DFT results

Within hybrid DFT (HSE06), Mo4TaW (space group Cmmm) is found to have an average volume per atom of 15.8 Å³ per atom. ordered Sr0.5Ca0.5Se2 (space group P2/c) was studied in SCAN+rVV10, where its E_f equals -1.47 eV/atom. CaTe (space group P6_3/mmc) (P = 1.5 GPa, initial structure type NiAs) was studied in DFT (r2SCAN), where its static relative permittivity equals 10.9. CsCl-type IRb (space group Pm-3m) was studied in DFT (r2SCAN), where its average volume per atom equals 43.6 Å³ per atom. As measured, IRb (Fm-3m) has a volume of 49.21 Å³/atom (diffraction).